When ZnNi₂Mg₃La₃ (112̄0) (P6̄2m) (non-spin-polarized) is calculated with GGA-PBEsol, the surface energy is 0.97 J/m².
We ran r²SCAN on CrB-type YSi and found that its elongation of the equilibrium shape is 1.12, its flatness of the equilibrium shape is 1.05, its share of the equilibrium shape on its main form of face is 63 %, its mean surface energy of the equilibrium shape is 1.17 J/m², its formation energy of a 5 nm particle is -0.686 eV per atom and its sphericity of the equilibrium shape is 0.89.
When Cu in dilute solid solution in WTi₃C₄ (P6₃mc) is calculated with r²SCAN, the heat of solution of Cu is 3.14 eV, the heat of solution of Cu at saturation is 3.14 eV, the change of volume by one atom of Cu is 8.8 Å³ and the excess of the heat at saturation over that from the element is 0.00 eV.
We ran r²SCAN on CeCuSi (P63/mmc) and found that its volume is 20.5 Å³ per atom. Experiment gives CeCuSi (P63/mmc) a volume of 20.44 Å³/atom (diffraction).
We ran PET-MAD, on structures that it relaxed and DFT didn't on Al₂₀Ru₁₁Ni₁₁Te₂ (001) (P4̄m2) (remark: on (001), next to Ni and Ru) and found that its energy of H2's fragments side by side by a learned potential, which relaxed the structures is 0.35 eV.
We ran r²SCAN on Zr₆SiSb₂ (P6̄2m) and found that its volume is 21.7 Å³ per atom.
We ran r²SCAN on PdCa₇Sr₈O₁₆ (P1̄) and found that its formation energy is -2.85 eV per atom.
When Ta₅O₈ (P4/m) is calculated with r²SCAN+rVV10, the density is 9.82 g/cm³, the energy above competing phases is 70 meV/atom, the cohesive energy is 7.62 eV/atom and the states at Fermi level is 0.30 per eV per atom.
We ran r²SCAN on Ta₂Th₂O₉ (C222₁) and found that its bulk modulus is 194 GPa.
We ran r²SCAN on AgCd2AlO4 (I-42m) and found that its volume is 14.3 Å³ per atom.
We ran a hydrogen-like model (on r²SCAN's band mass) on O vacancy in anatase TiO2 (I41/amd) (remark: a hydrogen-like estimate) and found that its distance of the anion vacancy's deepest level from a band edge, by HSE06 is 0.02 eV and its defect's donor level by HSE06, below the conduction-band bottom is 0.00 eV.
When K₂SbAsF₁₀ (P1̄) is calculated with r²SCAN+rVV10, the shear modulus is 10 GPa and the Young's modulus is 25 GPa.
When Ga₅IrHf (100) (P4/mmm) is calculated with r²SCAN, the work function is 4.53 eV.
We ran r²SCAN+rVV10 on Sn₂YO₃Cl (P4/nmm) and found that its shear modulus is 38 GPa and its Young's modulus is 92 GPa.
We ran r²SCAN on AlAc₃Te₆ (P2₁2₁2) and found that its formation energy is -1.57 eV per atom.
When Ca2TiSiO6 (P21/c) is calculated with r²SCAN, the volume is 10.1 Å³ per atom. When Ca2TiSiO6 (Fm-3m) is measured, the volume is 10.17 Å³/atom (diffraction).
When TiW2Al (Fm-3m) is calculated with r²SCAN, the volume is 15.5 Å³ per atom.
When GaAl3P4 (Pmn21) is calculated with HSE, the calculated least direct gap is 2.51 eV and the calculated band gap with spin-orbit coupling is 2.29 eV.
When defect chalcopyrite In₂ZnTe₄ (110) is calculated with HSE06, with the vacuum from r²SCAN+rVV10, the ionisation energy by HSE06 is 6.31 eV and the electron affinity by HSE06 is 4.58 eV.
When In₄Pt₂Th₅ (100) (Pbam) is calculated with r²SCAN, the surface energy is 1.16 J/m².
We ran r²SCAN on Ga₂ZnCu₃Si₅AsP₁₂ (P1) and found that its energy above competing phases is 32 meV/atom.
We ran r²SCAN+rVV10 on K₂BeC₆H₃ (P3̄c1) and found that its formation energy is -0.04 eV per atom.
When ordered MgSe₀.₅S₀.₅ (R3̄m) is calculated with r²SCAN+rVV10, the shear modulus is 53 GPa and the Young's modulus is 128 GPa.
We ran r²SCAN+rVV10 on Sc₂BiSbO₈ (P2) and found that its shear modulus is 78 GPa and its Young's modulus is 203 GPa.